First-principles data

PBEsol+DMFT gives Pd₇Cu₂ [C2/m, No. 12] a computed band-gap energy of 0.0 eV.

B3LYP gives Ag₂CdSiS₂Se₂ [C2, No. 5] (uniaxial strain ε = -0.8% along [010]) a computed band-gap energy of 2.0 eV.

SG4 predicts that Sn₃O₄ [P2₁/c, No. 14] ((100) in-plane biaxial strain of -3%) has a computed band-gap energy of 1.6 eV. Experiment gives Sn3O4 (P21/c) a band gap of 2.46 eV (powder, nanostructure, UV-vis diffuse reflectance).

r2SCAN+D3(BJ) gives Hf₂SnSSe₅ [P3m1, No. 156] ((0001) in-plane biaxial strain of +2%, no out-of-plane cell relaxation) a computed band-gap energy of 0.9 eV.

PBEsol+DMFT gives Ag₄Co [Ibam, No. 72] (uniaxial strain ε = -0.75% along [100]) a computed band-gap energy of 0.0 eV.

DD-RSH-CAM predicts that CIN [R3m, No. 160] (under 1 GPa) has a computed band-gap energy of 7.1 eV.

LDA+U predicts that Na2NiO3 [C2/m] has a computed band-gap energy of 1.4 eV.

PBEsol+DMFT predicts that Cr₃Au₅ [Cmmm, No. 65] ((001) in-plane biaxial strain of -3%) (remark: not the ground state) has a computed band-gap energy of 0.0 eV.

HSE06 gives Hf₆AlGaP [P6̄, No. 174] a computed band-gap energy of 0.0 eV.

HSE12 gives Ni5GaP [P4/mmm] (+0.8% biaxial strain in the (100) plane) a computed band-gap energy of 0.0 eV.

HSE06+D3(BJ) predicts that GaAs5Se6Te3 [P3m1] (+3% biaxial strain in the (0001) plane, other dimensions held) has a computed band-gap energy of 0.7 eV.

HSE06 predicts that Ag₅Sn₂ [P1̄, No. 2] has a computed band-gap energy of 0.0 eV.